{"formula": "Y2Ni6B", "sg": "Fm-3m", "case": "(111) surface, 13.4 Å film", "xc": "HSE06", "remark": "doubtful: it includes the strain energy of another functional's geometry", "surface energy σ [J m⁻²]": 1.32}
{"formula": "Ru2Ni3Cu2", "sg": "R3m, #160", "case": "Ag dopant on a Cu site (next to 6 Cu and 6 Ni), 25% Ag", "xc": "PBEsol", "DOS near EF (about ±0.4 eV) [states/eV per atom]": 1.237, "spin polarization ratio near the Fermi energy [%]": -19.89, "maximum spin magnetic moment on a single atom [μB]": 0.459}
{"formula": "SrTe(10-10) surface", "sg": "P63/mmc, #194", "case": "4.0 Å film", "xc": "HSE06", "computed minimum direct energy gap [eV]": 2.503, "expt.": "bulk SrTe (Fm-3m): smallest direct gap = 3.6 eV (optical spectroscopy)"}
{"formula": "CuBC4N4", "sg": "P-43m, #215", "case": "Sb dopant on a Cu site, 1 in 4", "xc": "HSE06", "computed maximum bandgap in the neighbourhood of the Fermi energy [eV]": 2.266, "computed energy gap between occupied and unoccupied states [eV]": 2.266}
{"formula": "Pu4SO3F4", "sg": "I-42m, #121", "xc": "PBEsol", "theoretical density [g/cm³]": 9.983, "mean distance to the closest neighbouring atom [Å]": 2.383, "cell length a [Å]": 5.734, "lattice parameter c [Å]": 11.46, "average distance from O to its 4 nearest neighbors [Å]": 2.349, "average distance from S to its 4 nearest neighbors [Å]": 2.529}
{"formula": "WCl3Br", "sg": "C2/m, #12", "case": "Te dopant on a Br site, 1 in 6", "xc": "LDA", "remark": "doubtful", "net magnetic moment of the simulation cell (spin only) [μB]": 0.006, "maximum spin magnetic moment on a single atom [μB]": 0.001}
{"formula": "B1 InSe", "case": "vanadium dopant on an In site, 12.5% V", "xc": "PBEsol", "spin polarization ratio near the Fermi energy [%]": -0.28, "maximum spin magnetic moment on a single atom [μB]": 1.994}
{"formula": "ZrAuGe2", "sg": "P4/nmm, #129", "case": "Al dopant on a Ge site (next to 4 Ge and 4 Zr), 1 in 16", "xc": "HSE06", "DOS near EF (about ±0.4 eV) [states/eV per atom]": 0.369}
{"formula": "Ba3Sc2Bi4", "sg": "C2/m, #12", "case": "neutral Sc on the Bi site (3-fold site), 27-atom cell, from the pure elements", "xc": "r2SCAN+rVV10", "remark": "doubtful: it includes the strain energy of another functional's geometry", "defect formation enthalpy ΔHf [eV]": 3.80}
{"formula": "Hf4IrPd", "sg": "P4/mcc, #124", "case": "Pt dopant on a Pd site, 1 in 4", "xc": "TM", "DOS near EF (about ±0.4 eV) [states/eV per atom]": 1.111}
{"formula": "Ta2O5", "sg": "Cmmm, #65", "case": "Sc dopant on a Ta site, 1 in 12", "xc": "r²SCAN", "cell length a [Å]": 3.854, "cell parameter along the b axis [Å]": 13.06, "lattice parameter c [Å]": 3.879, "average bond length at the dopant site (6 nearest neighbors) [Å]": 2.076, "volumetric strain based on volume per atom [%]": 1.172}
{"formula": "Cd4SeTe3", "sg": "Amm2", "xc": "PET-OMAD-S (machine-learned potential)", "volume per atom [Å³/atom]": 32.7}
{"formula": "SrRh2Ga2(010) surface", "sg": "Fddd, #70", "case": "7.8 Å film", "xc": "r²SCAN", "work function [eV]": 3.92}
{"formula": "Ge4SSe3", "case": "Ga substituting for Ge (site 3 of 4) in a sheet, 1 in 16", "xc": "HSE06", "remark": "doubtful", "net magnetic moment of the simulation cell (spin only) [μB]": 1}
{"formula": "ZnIn2SeS3", "sg": "Cm, #8", "xc": "PET-OMat-S (machine-learned potential)", "polycrystalline shear modulus in the Voigt-Reuss-Hill approximation [GPa]": 20.23, "VRH Young's modulus [GPa]": 51.64, "maximum phonon frequency at Γ (simulation cell) [1/cm]": 303.1, "mixing enthalpy with respect to P-42m ZnIn2Se4 and P-42m ZnIn2S4 [meV per atom]": 1.553, "Poisson's ratio (Voigt–Reuss–Hill average)": 0.276, "longitudinal wave velocity of the polycrystalline aggregate [km s⁻¹]": 3.880}
{"formula": "VMoSi4", "sg": "Cmme", "xc": "PBEsol", "E_form [eV/atom]": -0.57}
{"formula": "Ca2RhGeSn", "sg": "C2/m, #12", "xc": "PBEsol", "volume per atom [Å³/atom]": 22.8}
{"formula": "Ti3Co2", "sg": "P4/mmm", "xc": "PET-OMat-S (machine-learned potential)", "E_form [eV/atom]": -0.32}
{"formula": "Al3B2P3As2", "sg": "R3m", "case": "neutral Al-on-B antisite (next to 1 P), 70-atom cell", "xc": "HSE06", "computed maximum bandgap in the neighbourhood of the Fermi energy [eV]": 1.179, "computed energy gap between occupied and unoccupied states [eV]": 1.179}
{"formula": "BaCaAuO2Cl", "sg": "P2/m, #10", "xc": "r²SCAN", "vt (polycrystal) [km s⁻¹]": 1.853, "Debye temperature (elastic) [K]": 219.6}
{"formula": "ordered Sn0.8Ge0.2S0.9Se0.1", "sg": "P1, #1", "case": "neutral Sn vacancy (site 3 of 8), 40-atom cell, from the pure elements", "xc": "LDA", "remark": "doubtful: it includes the strain energy of another functional's geometry", "defect formation enthalpy ΔHf [eV]": 1.26}
{"formula": "K2H2MnOF5", "sg": "P21/m", "case": "P substituting for O, 1 in 4", "xc": "r²SCAN", "remark": "not the ground state", "net magnetic moment of the simulation cell (spin only) [μB]": 17, "maximum spin magnetic moment on a single atom [μB]": 3.425}
{"formula": "MgCd2SSe2(001) surface", "sg": "Immm, #71", "case": "11.7 Å film", "xc": "PET-OMat-S (machine-learned potential)", "surface energy σ [J m⁻²]": 0.41}
{"formula": "FeB-type TiSi", "sg": "Pnma, #62", "xc": "PBEsol", "DOS near EF (about ±0.4 eV) [states/eV per atom]": 0.400}
{"formula": "ordered SnTe0.75Se0.25", "sg": "Pm-3m, #221", "xc": "r²SCAN", "E_form [eV/atom]": -0.27}
{"formula": "WNi3Pt3Cu5", "sg": "Cm, #8", "xc": "r²SCAN", "volume per atom [Å³/atom]": 12.6}
{"formula": "Zr2SnPt3Se6Te6", "sg": "Cm, #8", "xc": "rVV10", "theoretical density [g/cm³]": 7.412, "mean distance to the closest neighbouring atom [Å]": 2.732, "cell length a [Å]": 35.80, "cell parameter along the b axis [Å]": 3.953, "lattice parameter c [Å]": 6.854, "conventional unit cell angle β [degrees]": 100.8}
{"formula": "MgPd3Au3(0001) surface", "sg": "P63/m, #176", "case": "9.3 Å film", "xc": "r2SCAN+D3(BJ)-ATM", "computed band gap [eV]": 0.00}
{"formula": "Ca2NiC2(010) surface", "sg": "P-3m1, #164", "case": "6.6 Å film", "xc": "vdW-DF-C09", "remark": "doubtful: it includes the strain energy of another functional's geometry", "surface energy σ [J m⁻²]": 1.07}
{"formula": "NbCr2", "sg": "P63/mmc", "xc": "PBEsol", "DOS near EF (about ±0.4 eV) [states/eV per atom]": 1.121}
{"formula": "FeRh4AuGa2", "sg": "P4/mmm, #123", "xc": "PET-OMat-S (machine-learned potential)", "remark": "doubtful: it relaxed to a cell whose proportions differ from the given one's by over 8%", "volume per atom [Å³/atom]": 14.4}
{"formula": "B2NP", "sg": "Pmc21", "case": "(110) surface, 5.0 Å film", "xc": "PBEsol+D3(BJ)", "electron affinity (EA) [eV]": 3.28}